First-principles data

Sb4Te3 in R-3m, +2.4% uniaxial deformation along [0001] / r2SCAN+D3(BJ) / volume: 32.5 Å3/atom [expt.: unstrained Sb4Te3 (R-3m): volume = 31.50 Å³/atom (293 K, diffraction)]
Ag7Zn3 in C2/m, -1% biaxial strain in the (001) plane / HSE06 hybrid DFT / volume: 16.7 Å3/atom
ordered Na0.8Li0.2I in R-3m, -2% isotropic strain within the (11-20) plane / r2SCAN meta-GGA / volume: 31.5 Å3/atom
Rb2PdPtO4 in C2, C2 configuration / SevenNet-0 (machine-learned potential) / volume: 22.6 Å3/atom